Calculated properties

SevenNet-l3i5 (machine-learned potential) gives KLiMoCl6 (space group No. 216) a heat of formation of -1.3 eV atom⁻¹. PET-OMat-S (machine-learned potential) predicts that In2As2AlP5 (space group R3m) has an arithmetic mean of the Voigt and Reuss shear moduli of 20.17 GPa, a Young's modulus (Voigt–Reuss–Hill average) of 53.90 GPa, a ν (Hill average) of 0.336, a longitudinal sound velocity vl (polycrystalline) of 4.567 km s⁻¹, a polycrystalline shear wave velocity of 2.269 km s⁻¹ and a Debye temperature from elastic constants of 263.6 K. HSE06@PBE predicts that Sn3Si2GeO12 (space group P2) (at 5 GPa) has a calculated lowest direct bandgap of 3.721 eV. DFT-PBEsol predicts that SnSi5 (space group P3m1) (on the lattice of GeSi5) has a compression modulus of 110 GPa. DFT-PBE gives BiTe (space group R-3m) (-0.5% biaxial strain in the (0001) plane) a strain along the (0001) plane normal of 0.816 %. rSCAN gives CeNi4Si (space group No. 65) a calculated VBM–CBM gap of 0.0 eV. DFT-PBEsol predicts that W2MoSi6 (space group No. 21) (P = 5 GPa) has a cell volume per atom of 13 Å3/atom. optB88-vdW gives Mo4S7Se (space group No. 156) (P = 3 GPa) a direction-averaged hole mass mh (harmonic mean) of 0.791 m0. PET-MAD-S 1.6 (machine-learned potential) predicts that SnPb3 (space group P-4m2) (remark: without LO-TO splitting) has a maximum zone-center phonon frequency (no LO-TO splitting) of 148 cm-1. DFT-PBE predicts that Ge3C (space group No. 8) has a ρ_calc of 5.437 g/cm3, an average nearest-neighbor distance of 2.156 angstrom, a cell parameter a of 13.39 angstrom, a cell parameter along the b axis of 3.647 angstrom, a c lattice constant of 6.410 angstrom and a conventional-cell β of 116.2 degrees. DFT-PBEsol predicts that Ba2HfNbO6 (space group No. 123) has a heat of formation of -3.2 eV atom⁻¹. PET-OMAD-S (machine-learned potential) predicts that zinc-blende niobium nitride has a ΔE relative to the WZ phase of 15.99 meV atom⁻¹. DFT (LDA) gives BiSbSTe2 (space group No. 160) ((0001) biaxial strain, ε∥ = +2.4%, ε⊥ = 0) a me* of 0.33 m0. optB86b-vdW predicts that a 2D sheet of Mo2SeTe3 (in-plane strain: +0.75%, biaxial) (remark: doubtful) has a work function of 4.6 eV. rev-vdW-DF2 predicts that B6N5As (space group R32) has a cell parameter a of 4.623 angstrom, a c lattice constant of 19.79 angstrom, a ρ_calc of 2.853 g/cm3, an average nearest-neighbor distance of 1.514 angstrom, a minimum first-shell distance around As of 1.821 angstrom and a largest As–ligand distance in the first coordination shell of 1.821 angstrom. DFT-PBEsol predicts that high quartz (silica) ((10-10) biaxial strain, ε∥ = +2.4%, ε⊥ = 0) has an energy relative to the unstrained structure of 14.49 meV atom⁻¹ and an average in-plane stress (σxx + σyy)/2 (tensile > 0) of 6.919 GPa. GFN1-xTB (tight binding) gives ZrWS2Se2 (space group Pm) (remark: doubtful: it relaxed to a cell whose proportions differ from the given one's by over 8%) a cell volume per atom of 20 Å3/atom. PET-MAD-S 1.6 (machine-learned potential) gives Ga3NPAs (space group No. 8) ((001)-plane biaxial strain: -2%) an energy relative to the unstrained structure of 8.064 meV atom⁻¹ and an average in-plane stress (σxx + σyy)/2 (tensile > 0) of -3.756 GPa. DFT-PBEsol gives Fe2PtNi (space group No. 65) ((010)-plane biaxial strain: -3%) a DOS near EF (about ±0.2 eV) of 0.700 states/eV per atom, a mean Fermi speed of 3.891 10⁵ m/s, a degree of spin polarisation around EF of -27.40 %, a max. atomic spin moment ms of 2.614 μB and an average in-plane stress (σxx + σyy)/2 (tensile > 0) of -12.54 GPa. DFT-PBEsol predicts that L10 PtNi (space group P4/mmm) (at 4 GPa) (remark: without LO-TO splitting) has a maximum zone-center phonon frequency (no LO-TO splitting) of 268 cm-1. mBJ gives Sr2ScTaO6 (space group Amm2) (remark: doubtful) a direction-averaged hole mass mh (harmonic mean) of 1.671 m0. DFT-PBEsol predicts that SnGe2N4 (space group No. 160) (strained +1.2% in shear between [1-100] and [11-20]) has an energy relative to the unstrained structure of 0.680 meV atom⁻¹ and a shearing stress of 1.650 GPa. DFT (LDA) predicts that Ta2NbC3 (space group No. 26) (using the Ta2NbN3 cell parameters) has a DOS near EF (about ±0.4 eV) of 0.483 states/eV per atom. SevenNet-l3i5 (machine-learned potential) predicts that SiGe3O8 (space group Pmmm) has a configurational energy (Immm ordering taken as zero) of 9.903 meV atom⁻¹. HSE06@PBE gives Zr2GeSiO8 (space group No. 143) (uniaxial strain ∥ [11-20]: +1.5%) a calculated lowest direct bandgap of 6.296 eV. DFT (LDA) predicts that AuCu2Sn3 (space group Cm) has a DOS near EF (about ±0.4 eV) of 0.364 states/eV per atom. DFT-PBE predicts that InGaSe3 (space group No. 194) has an arithmetic mean of the Voigt and Reuss shear moduli of 16.09 GPa, a Young's modulus (Voigt–Reuss–Hill average) of 43.87 GPa, a c11 of 73.97 GPa, a c12 of 59.22 GPa, a c13 of 29.86 GPa and a c33 of 96.80 GPa. PET-MAD-S 1.6 (machine-learned potential) predicts that KInHf2O6 (space group No. 121) (P = 4 GPa) has a cell volume per atom of 13 Å3/atom. PET-MAD-S 1.6 (machine-learned potential) predicts that stannite silver zinc tin sulfide ((110)-plane biaxial strain: -1.5%) has an energy relative to the unstrained structure of 3.075 meV atom⁻¹ and an average in-plane stress (σxx + σyy)/2 (tensile > 0) of -1.438 GPa. DFT-r2SCAN gives cuprous aluminum tetrachloride (space group No. 65) (P = 6 GPa) a calculated lowest direct bandgap of 2.217 eV. Measurements on CuAlCl4 (P-42c) at ambient pressure find an optical gap of 4.3 eV (powder, diffuse reflectance edge). WC gives Zr2VN3 (space group P-3m1) (remark: doubtful) a heat of formation of -1.8 eV atom⁻¹. DFT (LDA) predicts that MgCdO2 (space group No. 166) (using the MgZnO2 cell parameters) has a calculated VBM–CBM gap of 2.0 eV.